First-principles data

DFT (r2SCAN) run on B2 TiTc finished: atomic volume = 15 Å³/atom [experiment: volume 15.04 Å³/atom (diffraction)]
r²SCAN+rVV10 run on C10H8I3N2Sb [P-1, no. 2] finished: atomic volume = 15 Å³/atom [experiment: volume 15.10 Å³/atom (100 K, diffraction)]
DFT (r2SCAN) run on Ag7In2Ga2 [C2/m, no. 12] finished: atomic volume = 19 Å³/atom
DFT (r2SCAN) run on CrNi3Cu [C2/c, no. 15] finished: atomic volume = 11 Å³/atom
r²SCAN+rVV10 run on C11H7ClN4O [P-1, no. 2] finished: atomic volume = 10 Å³/atom [experiment: volume 10.91 Å³/atom (120 K, diffraction)]
DFT (r2SCAN) run on Sc4SiPSe2 [P2/m, no. 10] finished: atomic volume = 20 Å³/atom
DFT (r2SCAN) run on V5Ni4P4 [I4/m] finished: atomic volume = 12 Å³/atom
DFT (r2SCAN) run on SrTeO3 (strontium tellurite) [C2, no. 5] finished: atomic volume = 18 Å³/atom [experiment: volume 17.89 Å³/atom (295 K, diffraction)]